Calculated properties

As measured, La0.75Ca0.25MnO3 (alloy) has an ordered moment of 3.5 μB (for Mn, 20 K, neutron powder diffraction). As measured, La0.75Ca0.25MnO3 (alloy, orthorhombic, Pnma) has a saturation magnetisation of 0.6364 T. Calculations on CaLa3Mn4O12 (Pm) with r2SCAN meta-GGA yield a largest atom-resolved magnetic moment of 3.18 μ_B, a magnetic polarization J of 0.76 T, a Fermi-level spin polarization magnitude of 100 % and a FM stabilisation energy against the most favourable competing order of 40 meV per magnetic atom.

With r2SCAN+rVV10, we obtain for BaPt (Fm-3m) (treated as non-magnetic) a mass density of 8.68 g/cc and an energy of cohesion of 4.86 eV atom⁻¹.

With HSE06 hybrid DFT, we obtain for Sr3CdCl8 (R-3m) a computed electronic band gap of 4.28 eV.

As measured, ZnCN2 (I-42d) has a volume of 13.16 Å³/atom (293 K, diffraction). Calculations on ZnCN2 (Fdd2) with r2SCAN+rVV10 yield a mean atomic volume of 12.8 Å³/atom.

Calculations on MnNbSbO6 (P42nm) (species: CO2) with r2SCAN+U yield an energy liberated on incorporation of CO2 of 0.31 eV per molecule and a first-step gravimetric CO2 capacity of 6.0 %.

Calculations on NaTl2CrCl6 (P-3m1) with r2SCAN+U yield a computed direct band gap of 2.94 eV.

With r2SCAN+rVV10, we obtain for BiTiSbO6 (P312) a mass density of 6.77 g/cc, an energy relative to the most stable decomposition products of 36 meV atom⁻¹ and an energy of cohesion of 5.19 eV atom⁻¹.

With r2SCAN+U, we obtain for TlMo2F7 (Fm-3m) a largest atom-resolved magnetic moment of 1.76 μ_B, a magnetic polarization J of 0.00 T and a FM stabilisation energy against the most favourable competing order of -87 meV per magnetic atom.

With r2SCAN meta-GGA, we obtain for Li2SrTa2O7 (I4/mmm) a net magnetization of 0.00 Bohr magnetons per atom.

Calculations on MnPtF6 (R-3) with r2SCAN+U yield a largest atom-resolved magnetic moment of 4.20 μ_B, a magnetic polarization J of 0.00 T and a FM stabilisation energy against the most favourable competing order of -5.9 meV per magnetic atom.

With r2SCAN+rVV10, we obtain for BaMg2P2 (I4/mmm) a ΔHf of -1.11 eV atom⁻¹.

Calculations on YbZnF4 (I41/a) with r2SCAN meta-GGA (remark: the magnetic order is undecided) yield a largest atom-resolved magnetic moment of 0.20 μ_B, a magnetic polarization J of 0.03 T and a FM stabilisation energy against the most favourable competing order of 0.0 meV per magnetic atom.

With r2SCAN meta-GGA, we obtain for CaVO3 (Pnma) a bulk modulus K of 92 GPa.

With DFT (PBE), we obtain for NbO (P-62m) a bulk modulus K of 218 GPa.

With DFT (PBEsol), we obtain for PuAsSe (P4/nmm) a net magnetization of 1.59 Bohr magnetons per atom.

With r2SCAN0, we obtain for CsBeF3 (Ama2) a net magnetization of 0.00 Bohr magnetons per atom.